Calculated properties

La2BePdO6 [R-3] by DFT (r2SCAN) => calculated smallest direct gap 1.68 eV
cubic Ca1 H1 Pd2 [No. 227] by DFT (r2SCAN) => enthalpy of formation -0.55 eV per atom
Rb2HfF6 [P-3m1] by hybrid DFT (HSE06) => calculated band gap 9.54 eV
cubic Al16 Ir7 Li6 [No. 225] by DFT (r2SCAN) => width of the photon-energy range with indefinite permittivity 0.00 eV, chroma √(a*² + b*²) 24, CIE 1976 lightness (L*) 74, redness (a*) 4, b* (yellowness/blueness) 24, lowest of the three principal plasma energies 3.25 eV
LiBiO2 [P2/c] by DFT (r2SCAN) => CBM effective mass 0.44 m_e
rhombohedral O4 Pb2 Si1 [No. 146] by DD-r²SCANH with spin-orbit coupling => calculated band gap 5.20 eV
Ba2HgCdTe4 [P21/m], temperature: 300, bands: hse06, carriers: electrons, doping: 19 by derived from HSE06 and from r²SCAN's bands fitted to HSE06's (with spin-orbit coupling) => calculated electronic band gap Eg with SOC included 1.52 eV
monoclinic Cl3 I2 Nb1 [No. 4], gap: HSE06, wavelength: 589, thickness: 500 by r²SCAN+rVV10 with independent particles and HSE06's gap, where absorption reaches 1 per μm (remark: by direct transitions alone, 0.10 eV above the indirect gap) => absorption onset (α = 1 μm⁻¹) 2.46 eV
tetragonal Ba1 Pt1 Ra7 [No. 107] by DFT (r2SCAN) => theoretical density 5.45 g cm⁻³, formation energy with respect to competing phases 32 meV atom⁻¹, crystal binding energy relative to isolated atoms 2.21 eV per atom, electronic DOS g(EF) 0.74 per eV per atom
rhombohedral Ag12 Al2 Cd3 Mg3 [No. 155] by DFT (r2SCAN) => mean imaginary relative permittivity ε″ due to interband transitions in the 800–2500 nm range 68.5, ⟨σ_abs⟩/V over the 700–1350 nm band for a small sphere in H₂O 2.5 μm² per μm³, ⟨σ_abs⟩/V over the 400–700 nm band for a small sphere in H₂O 11.7 μm² per μm³
orthorhombic Al4 C1 O4 [No. 36] by DFT (r2SCAN) => V/N 12.4 Å^3/atom; vs measured: volume = 12.46 Å³/atom (diffraction)
MgCo4BeSi2 [P4/mmm] by DFT (r2SCAN) => maximum local magnetic moment 0.66 μ_B, saturation magnetisation μ_0M_s 0.00 T, absolute value of the spin polarization at EF 0.0 %, lowest energy among non-FM spin configurations, referenced to FM -17 meV per magnetic atom
cubic Be2 Pd1 Ru1 [No. 225] by DFT (r2SCAN) => theoretical density 8.66 g cm⁻³, formation energy with respect to competing phases 110 meV atom⁻¹, crystal binding energy relative to isolated atoms 4.87 eV per atom, electronic DOS g(EF) 0.43 per eV per atom
hexagonal Ba2 Cl6 Mg1 [No. 189] by r²SCAN+rVV10 => maximum electromechanical coupling coefficient k_t² 3.7 %, largest d33 over all crystal orientations 17.0 pC/N, piezoelectric coefficient e33 along the direction of its maximum 0.63 C/m2, maximum longitudinal piezoelectric voltage coefficient 101.1 mV m/N, dh 0.0 pC/N, largest shear piezoelectric strain constant 34.0 pC/N
rhombohedral Lu1 Te2 Tl1 [No. 166] by r²SCAN+rVV10 (remark: without LO-TO splitting) => highest phonon wavenumber at q = 0 (without LO–TO splitting) 141 1/cm
monoclinic Be1 Ca1 Mg1 N2 [No. 12] by DFT (r2SCAN) => theoretical density 2.70 g cm⁻³, formation energy with respect to competing phases 135 meV atom⁻¹, crystal binding energy relative to isolated atoms 4.43 eV per atom
monoclinic Ge1 P2 Se6 Sr1 [No. 4] by hybrid DFT (HSE06) => calculated band gap 2.71 eV
Ir2Pt3Al2P [P-42m] by DFT (r2SCAN) => magnetization M 0.00 Bohr magnetons per atom
trigonal F7 Ni1 Y1 [No. 149] by r²SCAN+U => bulk modulus B0 55 GPa
γ-TiH [P42/mmc] by DFT (r2SCAN) => logarithmic average phonon frequency ω_log 21.8 meV, λ⟨ω²⟩ (r2SCAN) 314 meV²
monoclinic As3 Br2 Li1 O4 [No. 7] by r²SCAN+rVV10 => V/N 17.3 Å^3/atom
monoclinic Cl6 K1 V1 [No. 15] by DFT (r2SCAN) => ε_inf 5.89
cubic F3 K1 O9 Ta4 [No. 198] by DFT (PBEsol) => theoretical density 5.46 g cm⁻³
InAlS2 [C2/c] by DFT (r2SCAN) => hole effective mass in the heaviest direction 1.37 m_e, splitting between the top two valence bands at the VBM 1.90 eV, minimum energy separation to the next conduction band for states near the CBM 2.45 eV, minimum splitting between the top two valence bands near the VBM 0.88 eV
tetragonal Al1 Si1 Tc1 [No. 129] by r²SCAN+rVV10 => enthalpy of formation -0.68 eV per atom
tetragonal H1 Li1 O1 [No. 129] by BSE on r²SCAN => X-ray linear dichroism (XLD) at the oxygen K edge 4.471 Mb, BSE depth of the lowest-energy O K-edge XAS peak below the CBM 2.9 eV
orthorhombic Br1 I1 In2 O2 [No. 25] by hybrid DFT (HSE06) => calculated band gap 1.96 eV
rhombohedral S3 Si2 Zn3 [No. 160] by DFT (r2SCAN) => magnetization M 0.00 Bohr magnetons per atom
tetragonal Be2 K1 P2 [No. 139] by DFT (PBEsol) => room-temperature resistivity 32.1 μΩ cm
tetragonal Mg7 Mo5 Rh8 [No. 123] by DFT (r2SCAN) => magnetization M 0.00 Bohr magnetons per atom
triclinic F1 In1 N2 O6 [No. 2] by hybrid DFT (HSE06) => calculated band gap 4.51 eV
hexagonal In2 O9 Si3 Zr1 [No. 176] by hybrid DFT (HSE06) => calculated band gap 3.58 eV